First-principles data

- zinc-blende InP [F-43m], (110) surface, 4.2 Å film: LDA IP 5.49 eV; vs lab value: ionisation energy = 5.85 eV ((110) face, photoemission)